First-principles data

Crystal; Symmetry; System; Method; Result; measured
CdHgZn2S4; I-42m; -1% uniaxial strain parallel to [001]; HSE06; "length of lattice vector a 5.655 angstrom; unit-cell parameter c 11.34 angstrom; calculated density 5.240 g cm⁻³; average nearest-neighbor distance ⟨d_NN⟩ 2.411 angstrom; minimum first-shell distance around S 2.368 angstrom; d_max from S to its first coordination shell 2.547 angstrom"; -
ε-FeSi; -; (110) biaxial strain, ε = -1.5%; HSE06; "calculated smallest direct gap 1.515 eV; median optical transition energy E_med 4.789 eV; strain energy E_s 9.128 meV per atom; avg. in-plane stress (+ = tension) -9.295 GPa"; unstrained FeSi (cubic FeSi (B20), P213): smallest direct gap 0.07 eV (single crystal, 7 K, spectroscopic ellipsometry)
Pb2LiCuS2F2; P-4m2; -; r2SCAN; "calculated density 7.075 g cm⁻³; average nearest-neighbor distance ⟨d_NN⟩ 2.460 angstrom; length of lattice vector a 3.972 angstrom; unit-cell parameter c 8.731 angstrom; mean bond length between the Li site and its 8 nearest neighbours 2.607 angstrom"; -
HfNbPtS6; P3m1; +2% uniaxial strain parallel to [11-20]; rev-vdW-DF2; calculated VBM–CBM gap 0.00 eV; -